{"formula": "MgZn5S4Te2", "sg": "R3", "xc": "vdW-DF-cx", "volume [Å³/atom]": 23}
{"formula": "orthorhombic ordered Mg0.5Cd0.5Se", "sg": "Amm2", "xc": "vdW-DF-cx", "volume [Å³/atom]": 28}
{"formula": "rhombohedral CaLaOP", "sg": "R-3m", "xc": "PBEsol", "volume [Å³/atom]": 22}
{"formula": "orthorhombic Ba4O8RuTi", "sg": "Cmmm", "xc": "PBEsol", "volume [Å³/atom]": 15}
{"formula": "monoclinic ordered Rb0.5Li0.5HBrCl", "sg": "C2", "case": "under uniaxial strain of -2.4% in the [010] direction", "xc": "HSE06", "volume [Å³/atom]": 27}
{"formula": "monoclinic Se4SnW", "sg": "Cm", "xc": "rVV10", "volume [Å³/atom]": 25}
{"formula": "cubic HfO6Pb2Sr", "sg": "F-43m", "xc": "PBEsol", "volume [Å³/atom]": 14}
{"formula": "tetragonal AgAuNi6", "sg": "P4/mmm", "case": "spin polarization neglected", "xc": "HSE06", "volume [Å³/atom]": 12}
{"formula": "tetragonal AlO4Pt", "sg": "I41md", "xc": "r2SCAN", "volume [Å³/atom]": 10}
{"formula": "monoclinic BaHNSr", "sg": "Cm", "case": "(010) plane strained biaxially by -1%", "xc": "PBEsol", "volume [Å³/atom]": 20}
{"formula": "rhombohedral ordered Mg0.25Hg0.75S0.5Se0.5", "sg": "R3m", "xc": "r2SCAN", "volume [Å³/atom]": 22}
{"formula": "orthorhombic As4Ba3Bi", "sg": "Immm", "case": "under uniaxial strain of +0.75% in the [001] direction", "xc": "PBEsol", "volume [Å³/atom]": 33}
{"formula": "trigonal CGaMnV", "sg": "P-3m1", "xc": "LDA", "volume [Å³/atom]": 11}
{"formula": "triclinic C14H16As2S6", "sg": "P-1", "case": "pressurized to 4 GPa", "xc": "rVV10", "volume [Å³/atom]": 10}
{"formula": "rhombohedral BeCd3S2Se2", "sg": "R3m", "xc": "r2SCAN", "volume [Å³/atom]": 24}
{"formula": "tetragonal ordered Hf0.5Ti0.5Ag5", "sg": "I4/mmm", "xc": "MACE-MPA-0 (machine-learned potential)", "volume [Å³/atom]": 18}
{"formula": "NbCuNi", "sg": "Pma2", "xc": "PBEsol", "volume [Å³/atom]": 13}
{"formula": "tetragonal Ge2Ni3Pt", "sg": "P4mm", "xc": "mBEEF", "volume [Å³/atom]": 13}
{"formula": "Ge2ZrSnO6", "sg": "P4/mmm", "xc": "r2SCAN", "volume [Å³/atom]": 13}
{"formula": "monoclinic GePb3Se4", "sg": "C2/m", "xc": "rVV10", "volume [Å³/atom]": 31}
{"formula": "tetragonal CdCs2O4Ti", "sg": "I-4", "xc": "LDA", "volume [Å³/atom]": 19}
{"formula": "AuAlGeSe4", "sg": "I-4", "xc": "MACE-MPA-0 (machine-learned potential)", "volume [Å³/atom]": 26}
{"formula": "tetragonal AgCu5P", "sg": "P4/mmm", "xc": "optB88-vdW", "volume [Å³/atom]": 14}
{"formula": "hexagonal FeGaSnZr6", "sg": "P-6", "xc": "r2SCAN", "volume [Å³/atom]": 21}
{"formula": "rhombohedral C3P2Ta5", "sg": "R-3m", "case": "under uniaxial strain of +1.5% in the [0001] direction", "xc": "PBEsol", "volume [Å³/atom]": 13}
{"formula": "monoclinic Al2BiIn8P8Sb", "sg": "Pm", "xc": "PET-OMat-S (machine-learned potential)", "volume [Å³/atom]": 27}
{"formula": "hexagonal CdMgSe3Zn", "sg": "P63mc", "xc": "PBEsol", "volume [Å³/atom]": 25}
{"formula": "triclinic C8H16N2O8S2", "sg": "P-1", "case": "under uniaxial strain of -0.5% in the [001] direction", "xc": "rVV10", "volume [Å³/atom]": 9, "experimental value": "unstrained C8H16N2O8S2 (P-1): volume = 9.32 Å³/atom (295 K, diffraction)"}
{"formula": "cubic Au3Ta", "sg": "Fm-3m", "xc": "r2SCAN", "volume [Å³/atom]": 17}
{"formula": "monoclinic S2Se4Sn2Zr", "sg": "Cm", "case": "pressurized to 2 GPa", "xc": "r²SCAN+D3(BJ)", "volume [Å³/atom]": 24}
{"formula": "TiMoS4", "sg": "P-6m2", "xc": "r²SCAN+D3(BJ)", "volume [Å³/atom]": 18}
{"formula": "trigonal Cr4Mo2V3", "sg": "P-3m1", "case": "pressurized to 20 GPa", "xc": "PBEsol", "volume [Å³/atom]": 12}